DFT results

When the (10-10) surface plane of Zr₂AlN (P6₃/mmc, #194) (5.6 Å film) is calculated with AM05, the electron work function is 3.53 eV.
When a (010) film of Th2SiGe (about 12 Å thick (on the ordered crystal's own axes), with Zr for the outermost Th) is calculated with DFT-PBEsol, the density of electronic states g(E) within roughly 0.2 eV on either side of the Fermi level is 1.043 states/eV per atom.
We ran DFT-PBEsol on a neutral Li interstitial in Ga2CO (P3m1) (36-atom cell) and found that its greatest distance moved by any host atom is 1.055 angstrom.
When Bi substituting for Sn in PbSnSSe (R3m) (1 in 7) is calculated with DFT-r2SCAN, the calculated HOMO-LUMO energy gap ΔE_HL is 0.000 eV.
When the (1 0 0) surface plane of Rb₂S₃ (Cmc2₁, #36) (3.8 Å film) is calculated with DFT-PBE, the ionization potential (IP) is 4.48 eV.
When a neutral vacancy on the P sublattice (V_{P}) (site 5 of 5) in Ga₃Al₃P₅As (P3m1, #156) (36-atom cell, from the pure elements) is calculated with WC (remark: doubtful: it includes the strain energy of another functional's geometry), the energy of formation is 3.31 eV.
We ran PBE+D3(BJ) on SrCuSb (P6₃/mmc, #194) (remark: doubtful) and found that its density of electronic states g(E) within roughly 0.4 eV on either side of the Fermi level is 0.137 states/eV per atom.
We ran DFT (LDA) on the (1 0 0) surface plane of KAuCl₄ (I4/mcm, #140) (10.6 Å film) and found that its calculated electronic band gap is 1.42 eV.
We ran DFT-PBE on N substituting for O (N_{O}) in scheelite-type NaReO₄ (12.5% N) and found that its net magnetic moment of the simulation cell (spin only) is 1 μB and its highest spin magnetic moment among all atomic sites is 0.468 μB.
We ran PBE+D3(BJ) on a neutral Mo vacancy (next to 6 Se) in Mo2SSe3 (P3m1) (under -1% of biaxial strain in the (0001) plane, 24-atom cell) and found that its calculated HOMO-LUMO energy gap ΔE_HL is 0.000 eV.
When a (001) film of Cu (about 7 Å thick, with Ru for the outermost Cu) is calculated with DFT-PBE, the electron work function is 5.25 eV.
We ran optB88-vdW on Sc substituting for Ti (Sc_{Ti}) in 1T-TiSe₂ (P-3m1, #164) (under -3.6% of biaxial strain in the (0001) plane, 1 in 9) (remark: doubtful: it includes the strain energy of another functional's geometry) and found that its substitution energy is -0.18 eV.
We ran DFT (LDA) on Cu substituting for Ni in Ni (Fm-3m) (1 in 27) and found that its a-axis length is 3.428 angstrom, its average of the 12 shortest interatomic distances from the doping site is 2.432 angstrom and its volumetric strain based on volume per atom is 0.278 %.
We ran revTPSS on Si substituting for N (Si_{N}) in Al₃NO₃ (R-3m, #166) (1 in 4) (remark: doubtful) and found that its calculated largest spacing between adjacent energy levels near the Fermi level is 0.545 eV.
When a neutral vacancy on the Zn sublattice (V_{Zn}) in ordered Mg₀.₅Zn₀.₅SnO₃ (R3, #146) (40-atom cell, from the pure elements) is calculated with DFT-PBEsol, the energy of formation is 6.42 eV.
When the (0 1 0) surface plane of BiSc₂N₃ (Immm, #71) (4.8 Å film) is calculated with DFT-PBE, the ionization potential (IP) is 3.58 eV.
We ran HSE06@PBE on K3BaSe2Cl (P4/mmm) and found that its calculated largest spacing between adjacent energy levels near the Fermi level is 1.843 eV and its calculated HOMO-LUMO energy gap ΔE_HL is 1.843 eV.
When the (1 0 0) surface plane of perovskite YTiO₃ (5.7 Å film) is calculated with DFT-PBE, the highest spin magnetic moment among all atomic sites is 0.424 μB.
When ordered BaNCSI₀.₅Cl₀.₅ (Pm, #6) is calculated with MACE-MPA-0+D3(BJ) (machine-learned potential), the formation energy is -1.17 eV atom⁻¹.
Experiment gives Cs2PtCl6 (Fm-3m) a volume of 29.41 Å³/atom (diffraction). We ran r²SCAN+SOC on vacancy-ordered double perovskite Cs₂PtCl₆ (Fm-3m, #225) and found that its volume is 30.7 Å³/atom.
We ran DFT-PBEsol on the (1 1 1) surface plane of CaF2-type CoSi₂ (18.3 Å film) and found that its density of electronic states g(E) within roughly 0.2 eV on either side of the Fermi level is 0.470 states/eV per atom.
When Sb substituting for Pb in PbS (I4/mmm) (under -0.5% of biaxial strain in the (001) plane, 25% Sb) is calculated with DFT-PBE, the a-axis length is 4.228 angstrom, the cell parameter along the c axis is 5.938 angstrom, the average of the 6 shortest interatomic distances from the doping site is 2.942 angstrom and the volumetric strain based on volume per atom is -1.309 %.
When the (1 1 0) surface plane of chalcopyrite CuInSe₂ (4.2 Å film) is calculated with SevenNet-l3i5 (machine-learned potential), the surface energy σ is 0.25 J/m².
When the (1 1 0) surface plane of chalcopyrite CuTlSe₂ (6.2 Å film) is calculated with DFT-PBE (remark: doubtful: it includes the strain energy of another functional's geometry), the surface energy σ is 0.36 J/m².
We ran rev-vdW-DF2 on a freestanding sheet of orthorhombic GeS (3 layers) and found that its energy of cleavage is 0.52 J/m².
When Ga substituting for Hg (Ga_{Hg}) in HgAlInS₂Se₂ (C2, #5) (1 in 5) is calculated with DFT-PBE, the substitution energy is 0.02 eV.
We ran PET-OMat-S (machine-learned potential) on the (11-20) surface of CSi3 (P3m1) (6.8 Å film) and found that its surface energy σ is 0.73 J/m².
We ran rev-vdW-DF2 on YInGa2Al2N6 (P1) and found that its volume is 12.8 Å³/atom.
When ordered SrBr₀.₅ClI₀.₅ (P-6m2, #187) is calculated with DFT (LDA), the formation energy is -2.22 eV atom⁻¹.
When Ag substituting for Pd (Ag_{Pd}) (next to 4 Au and 8 Pd) in MgPd₆Au (P4/mmm, #123) (1 in 24) is calculated with DFT-PBE, the density of electronic states g(E) within roughly 0.4 eV on either side of the Fermi level is 0.800 states/eV per atom.
When a neutral vacancy on the Nb sublattice (V_{Nb}) in ordered Ta₀.₅Nb₀.₅Mn₂ (F-43m, #216) (24-atom cell) is calculated with DFT-PBEsol (remark: doubtful), the net magnetic moment of the simulation cell (spin only) is 0.008 μB.
When a neutral P-on-Ga antisite (next to 4 As) in In3Ga2P2As3 (R3m) (30-atom cell, from the pure elements) is calculated with DFT-PBEsol, the energy of formation is 2.19 eV.